| crystal | space group | system | lab value | method | remark | result |
|---|---|---|---|---|---|---|
| γ-ZrH | - | - | - | DFT-PBEsol | - | lowest ω$_{opt}$(Γ) (< 0 if imaginary) 143.8 cm^-1 |
| ordered BaZr$_{0.5}$Ti$_{0.5}$Se$_{3}$ | P$\bar{3}$m1 | at 3 GPa | - | DFT-PBEsol | - | average volume per atom 24.6 Å³ per atom |
| Se1 Sn1 | F$\bar{4}$3m | - | - | SevenNet-0 (machine-learned potential) | doubtful: it includes the strain energy of another functional's geometry | energy relative to the Pnma phase 191.5 meV/atom |
| cubic CaF$_{2}$ | - | -1% biaxial strain in the (001) plane | - | PBE+D3(BJ) | - | energy relative to the unstrained structure 1.643 meV/atom; mean biaxial stress (tension positive) -1.872 GPa |
| cubic SrTiO3 | Pm-3m | +2% uniaxial strain along [001], other dimensions held | unstrained SrTiO3 (cubic perovskite, Pm-3m): highest zone-centre phonon = 546 cm⁻¹ (earlier experimental reports) | vdW-DF | without LO-TO splitting | top zone-centre optical mode 487 cm^-1 |
| InAlAsSb | P3m1 | - | - | MACE-MPA-0 (machine-learned potential) | without LO-TO splitting | top zone-centre optical mode 275 cm^-1 |
| Pb3SiS8 | R-3m | +1.6% biaxial strain in the (0001) plane, other dimensions held | - | DFT-PBEsol | - | calculated energy gap 0.00 eV |
| Ca1 O6 Ti2 Zn1 | P4/mmm | - | - | rigid-ion Morse (force field) | without LO-TO splitting | top zone-centre optical mode 772 cm^-1 |